DFT results

| formula | symmetry | system | functional | result | expt. |
|---|---|---|---|---|---|
| silver aluminium sulfide (AgAlS2) | No. 33 | (010)-oriented surface, 11.8 Å film | mBEEF | electron affinity 3.70 eV | - |
| Co2ZrSi2 | No. 139 | - | HISS | density of states N(E) averaged over approximately EF ± 0.4 eV 0.271 states/eV per atom | - |
| U4Re7Si6 | Im-3m | neutral Si vacancy, 34-atom cell | r²SCAN | density of states N(E) averaged over approximately EF ± 0.4 eV 0.908 states/eV per atom | - |
| Pb4Sn3S4Se3 | Cm | P substituting for Se (site 1 of 3), 1 in 9 | GGA-PBEsol | unit-cell parameter a 7.206 Å; lattice parameter b 4.195 Å; lattice parameter c 23.89 Å; mean dopant-site bond length (CN = 6) 2.840 Å; relative change in volume per atom -0.996 % | - |
| CoSi4 | No. 152 | V_{Si}^× defect (site 2 of 3), 30-atom cell, Si-rich | optPBE-vdW | formation energy 1.57 eV | - |
| CaAuInGa(010) | No. 36 | 10.5 Å film | r²SCAN | vacuum work function 3.21 eV | - |
| Ti2NbRu6Al3 | P-3m1 | - | HSE | density of states N(E) averaged over approximately EF ± 0.4 eV 0.563 states/eV per atom | - |
| SrPb3 | No. 221 | - | HSE | mean atomic volume 31.3 Å³/atom | SrPb3 (P4/mmm): volume = 30.84 Å³/atom (diffraction) |